| Crystal | Symmetry | Method | Result | experimental value |
|---|---|---|---|---|
| tetragonal GaAlSb<sub>2</sub> | I-42d, #122 | HSE06 hybrid DFT | theoretical E<sub>g</sub>^dir 1.57 eV; bandgap calculated with spin–orbit coupling (SOC) 1.19 eV | - |
| Ga4AsP3 | P-43m | HSE06 hybrid DFT | theoretical E<sub>g</sub>^dir 1.94 eV; bandgap calculated with spin–orbit coupling (SOC) 1.88 eV | GaP0.75As0.25 (alloy, F-43m): band gap 2.12 eV (300 K, indirect, single-crystal epitaxial film, optical measurement) |
| ferroelectric perovskite cadmium metatitanate | Pna2<sub>1</sub>, #33 | HSE06 hybrid DFT | theoretical E<sub>g</sub>^dir 3.99 eV; bandgap calculated with spin–orbit coupling (SOC) 3.99 eV | CdTiO3 (phase not stated): band gap 2.8 eV; CdTiO3 (Pnma): band gap 2.8 eV (powder, diffuse reflectance) |
| InS | P63/mmc | HSE06 hybrid DFT | theoretical E<sub>g</sub>^dir 1.69 eV; bandgap calculated with spin–orbit coupling (SOC) 1.69 eV | InS (Pnnm): band gap 1.9 eV (single crystal, 300 K, optical measurements); InS (orthorhombic, Pnnm): smallest direct gap 2.58 eV (single crystal, 10 K, optical absorption) |
| monoclinic NaNdMnWO<sub>6</sub> | P2<sub>1</sub>, #4 | r2SCAN+U | crystal density 6.76 g/cm3 | - |
| orthorhombic Pu<sub>2</sub>Si<sub>3</sub> | Cmcm, #63 | r2SCAN meta-GGA | crystal density 9.39 g/cm3; formation energy ΔE<sub>cp</sub> relative to the most competing phases -1 meV atom⁻¹; cohesive energy 4.74 eV per atom; DOS at the Fermi level 0.48 per eV per atom | Pu2Si3 (pseudo-AlB2 type, P6/mmm): density 8.77 g/cm³ (silicon vacancies on AlB2-type lattice, X-ray density) |
| orthorhombic LiAg<sub>7</sub>Cr<sub>8</sub>Zr<sub>8</sub>S<sub>32</sub> | Fmm2, #42 | r2SCAN meta-GGA | maximum on-site magnetic moment 2.78 Bohr magnetons; μ<sub>0M</sub> 0.00 T; FM stabilisation energy against the most favourable competing order -8 meV per magnetic atom | - |
| tetragonal LaZnIn<sub>3</sub> | I4mm, #107 | r2SCAN+rVV10 | crystal density 7.43 g/cm3; formation energy ΔE<sub>cp</sub> relative to the most competing phases 29 meV atom⁻¹; cohesive energy 3.24 eV per atom; DOS at the Fermi level 0.20 per eV per atom | - |